DFT results

| crystal | symmetry | case | experiment | theory | result |
|---|---|---|---|---|---|
| tetragonal GaZnAgTi | P4mm, #99 | - | - | GGA-PBEsol | mean atomic volume 15.3 Å³/atom |
| RuPdZn2 | Fm-3m | - | - | HISS | DOS within ~0.2 eV of E$_F$ 0.432 states/eV per atom; mean carrier speed at the Fermi energy 8.046 10⁵ m/s; Voigt–Reuss–Hill shear modulus 85.40 GPa; isotropic Young's modulus in the Voigt–Reuss–Hill (VRH) scheme 221.4 GPa; elastic constant C$_{11}$ 258.3 GPa; elastic constant C$_{12}$ 143.0 GPa |
| HfMn2S6 | P-3m1 | - | - | rVV10 | ΔH$_f$ -1.00 eV/atom |
| fluorite-type In$_2$Au | - | ε_[111] = -1.6%, uniaxial | unstrained In2Au (Fm-3m): volume = 22.91 Å³/atom (diffraction) | HISS | mean atomic volume 23.2 Å³/atom |
| Li2BaHfO4 | I-42m | - | - | PBEsol+U | frequency of the lowest Γ-point optical mode (negative values denote imaginary frequencies) 129.3 cm^-1; mean high-frequency relative permittivity 3.689; zero-frequency electronic refractive index (directional average) 1.921; optical anisotropy Δn (n$_e$ − n$_o$) 0.047 |
| cubic Cs$_3$TeO$_4$H | P$\bar{4}$3m, #215 | - | - | mBJ | direction-averaged hole mass m$_h$ (harmonic mean) 1.206 m_e |
| rhombohedral Na$_6$SrF$_8$ | R$\bar{3}$, #148 | - | - | B3LYP | theoretical minimum vertical band gap 7.917 eV |
| tetragonal PdBaSi$_3$ | I4mm, #107 | - | - | r²SCAN+SOC | ΔH$_f$ -0.50 eV/atom |
| monoclinic Mg$_3$BeTe$_4$ | Cm, #8 | ε_[010] = -1%, uniaxial | - | r²SCAN | longest Mg–neighbour distance in the first coordination sphere 2.852 angstrom; strain averaged over the two transverse directions 0.273 % |
| orthorhombic GaMg$_2$SbN$_4$ | Pmn2$_1$, #31 | - | - | GGA-PBEsol | effective mass of electrons 0.17 m_e |
| hexagonal AlRhTi | P6$_3$/mmc, #194 | - | - | MACE-MPA-0 (machine-learned potential) | mean atomic volume 14.9 Å³/atom |
| hexagonal trirubidium phosphide | P6$_3$/mmc, #194 | - | - | BLYP | ΔH$_f$ -0.36 eV/atom |
| monoclinic TaSn$_2$Se$_4$Te$_2$ | C2/m, #12 | (001) in-plane biaxial strain of -0.5% | - | rVV10 | longest Se–neighbour distance in the first coordination sphere 2.862 angstrom; (001) out-of-plane strain 0.531 % |
| trigonal Sc$_2$LaNC$_2$ | P$\bar{3}$m1, #164 | - | - | MACE-MPA-0 (machine-learned potential) | bulk modulus B$_0$ 135 GPa |
| stannite ZnCu$_2$SiTe$_4$ | - | +2.4% equibiaxial strain in (100), other strain components zero | - | PET-OMat-S+D3(BJ) (machine-learned potential) | frequency of the lowest Γ-point optical mode (negative values denote imaginary frequencies) 51.10 cm^-1 |
| Sr2PdSn3 | Cm | - | - | BEEF-vdW | ΔH$_f$ -0.61 eV/atom |